At the r2SCAN level, PtFeP4 (space group #14) shows a formation enthalpy of -0.51 eV per atom.
At the r2SCAN level, TaTiNa2S4 (space group #10) shows a formation enthalpy of -1.40 eV per atom.
At the r2SCAN level, InLaLi2 (space group #216) shows a formation enthalpy of -0.32 eV per atom.
At the r2SCAN level, Sc2MoN4 (space group Fd-3m) shows a formation enthalpy of -1.32 eV per atom.
At the r2SCAN level, AuCaSi (space group #194) shows a formation enthalpy of -0.71 eV per atom.
According to LDA, NaSnO5P (space group #15) has a formation enthalpy of -2.33 eV per atom.
According to PBEsol, AuPtLu (space group #107) has a formation enthalpy of -0.92 eV per atom.
According to r2SCAN+rVV10, CsICl2 (space group #166) has a formation enthalpy of -1.39 eV per atom. Experimentally, it has a formation enthalpy of -511 kJ/mol (powder, reaction calorimetry with aqueous silver nitrate).
According to r2SCAN+rVV10, Na2SnAs2 (space group P-4m2) has a formation enthalpy of -0.36 eV per atom.
At the PBEsol level, IrCa2H4 (space group #139) shows a formation enthalpy of -0.64 eV per atom.
According to r2SCAN, CuZr2Sb3 (space group #115) has a formation enthalpy of -0.53 eV per atom.
According to r2SCAN, Li5H (space group #139) has a formation enthalpy of -0.09 eV per atom.
According to r2SCAN+rVV10, Li3PCl6 (space group R3) has a formation enthalpy of -1.52 eV per atom.
At the r2SCAN level, BiCdLi (space group #216) shows a formation enthalpy of -0.35 eV per atom.
At the r2SCAN level, PdTiGe (space group #189) shows a formation enthalpy of -0.70 eV per atom.
At the r2SCAN+rVV10 level, Hg2AuSbF6 (space group P312) shows a formation enthalpy of -1.79 eV per atom.
At the r2SCAN level, SnTi2C MAX phase shows a formation enthalpy of -0.80 eV per atom.
According to r2SCAN+U, Zn2FeP2O8 (space group #147) has a formation enthalpy of -2.20 eV per atom.
According to r2SCAN, Zr5Na2Se8 (space group #12) has a formation enthalpy of -1.48 eV per atom.
At the r2SCAN+rVV10 level, PaNaN2 (space group #166) shows a formation enthalpy of -1.46 eV per atom.
At the r2SCAN level, WLiCsO4 (space group #173) (spin-restricted) shows a formation enthalpy of -2.42 eV per atom.
According to r2SCAN, La4Si3 (space group #2) has a formation enthalpy of -0.69 eV per atom.
At the r2SCAN+rVV10 level, Be2La (space group #191) shows a formation enthalpy of 0.23 eV per atom.
According to r2SCAN, IrLi (space group #194) has a formation enthalpy of -0.26 eV per atom.